1. 2H-gallium(III) antimonide, -2% biaxial strain in the (10-10) plane: PET-OMat-S (machine-learned potential) (remark: without LO-TO splitting) ω_max(Γ) 217 cm^-1 [experiment: GaSb (F-43m): highest zone-centre phonon = 226 cm⁻¹ (by Raman scattering, on a bulk sample)]
2. NbWSe4 (space group P-6m2), on the lattice of NbWS4: r²SCAN density of states N(E) averaged over approximately EF ± 0.2 eV 0.418 states/eV per atom
3. CaAu2ZrSn2 (space group R3m): GGA-PBE (remark: doubtful: the gap is so narrow that the bands may be crossed or inverted) calculated minimum vertical band gap 0.839 eV
4. CaHoPd2 (space group Fm-3m, No. 225): rSCAN (remark: not the ground state) average band velocity magnitude at EF 0.484 10⁵ m/s, spin polarization P close to the Fermi level -93.70 %, maximum local spin moment 3.629 μ_B
5. CN2Nb2Ta (space group Immm, No. 71), +3% biaxial strain in the (001) plane: GGA-PBEsol density of states N(E) averaged over approximately EF ± 0.2 eV 0.464 states/eV per atom, strain energy per atom 34.05 meV/atom, mean in-plane normal stress in the tension-positive convention 16.29 GPa
6. CoPd2Sb (space group P-3m1, No. 164): GGA-PBE formation energy -0.11 eV per atom
7. BrFeNiSb (space group P3m1, No. 156): LAK (remark: doubtful) magnetic moment per atom 0.53 μB per atom
8. half-Heusler yttrium platinum bismuth: PET-OMat-S (machine-learned potential) Hill shear modulus 42.44 GPa, E_Hill 108.0 GPa, elastic stiffness constant C11 130.6 GPa, elastic stiffness constant C12 53.72 GPa, elastic stiffness constant C44 45.33 GPa, Hill-averaged Poisson ratio 0.273
9. Co3Fe2Ni3 (space group P4mm, No. 99): GGA-PBE density of states N(E) averaged over approximately EF ± 0.2 eV 0.790 states/eV per atom, spin polarization P close to the Fermi level -60.13 %, maximum local spin moment 2.742 μ_B
10. CoPtGeSi (space group Pm): BLYP (remark: doubtful: it includes the strain energy of another functional's geometry) formation energy -0.29 eV per atom
11. cubic NaTaO3 (space group Pm-3m): GW (G0W0@PBE) calculated Eg 3.66 eV [experiment: NaTaO3 (perovskite, Pnma): band gap = 4.0 eV (powder, diffuse reflectance)]
12. ordered WS1.5Te0.5 (space group Pmn21, No. 31): rev-vdW-DF2 average volume per atom 20.1 Å³ per atom
13. ordered CoGe0.25Si0.75 (space group P21, No. 4): GGA-PBEsol formation energy -0.60 eV per atom
14. Cu3Au-type Au3Pd: r²SCAN density of states N(E) averaged over approximately EF ± 0.2 eV 0.293 states/eV per atom, average band velocity magnitude at EF 9.019 10⁵ m/s
15. AsBiMg3 (space group Cmme, No. 67): GGA-PBE average volume per atom 27.3 Å³ per atom
16. S8Sn3Ti (space group R-3m, No. 166), +2% uniaxial strain along [1-100], other dimensions held: SevenNet-l3i5 (machine-learned potential) strain energy per atom 1.904 meV/atom, uniaxial stress (+ tensile, − compressive) 1.259 GPa